DFT results

According to PBEsol, CaPt2AlGa (P4/nmm) (on the lattice of CaPt2AlSi) has an average distance from each atom to its closest neighbor of 2.591 Å and a mean Ga-site bond distance (CN = 5) of 2.479 Å.
At the MACE-MPA-0 (machine-learned potential) level, TiCo2Al (No. 123) shows a formation energy per atom of -0.57 eV per atom. When TiCo2Al (Fm-3m) is measured, the formation enthalpy is -220 kJ/mol (powder, 298 K, high-temperature direct synthesis calorimetry).
At the rev-vdW-DF2 level, PbBi2S4 (No. 166) (-3% biaxial strain in the (0001) plane) shows an energy relative to the unstrained structure of 14.33 meV atom⁻¹ and a mean biaxial stress (tension positive) of -2.951 GPa.
According to SOGGA, BaCaScNbO6 (No. 146) (remark: doubtful) has a CBM effective mass of 1.52 m_0.
According to r2SCAN, Co2Ag2Cu3 (R3m) (at 6 GPa) has an average volume per atom of 12.7 Å³/atom.
According to PET-OMat-S (machine-learned potential), Ru4CoPt3Al8 (No. 139) has a lowest q = 0 optical phonon frequency ν_opt (minus sign if imaginary) of 101.7 1/cm.
At the PBEsol level, Hf3Si2 (No. 127) shows a density of states within about 0.2 eV of the Fermi energy of 0.708 states/eV per atom, an arithmetic mean of the Voigt and Reuss shear moduli of 101.6 GPa, an E_Hill of 249.1 GPa, a C11 of 309.8 GPa, a C12 of 62.76 GPa and a C13 of 105.7 GPa.
According to PBEsol, Mg2MnSe3 (No. 44) (at 2 GPa) has an average volume per atom of 24.6 Å³/atom.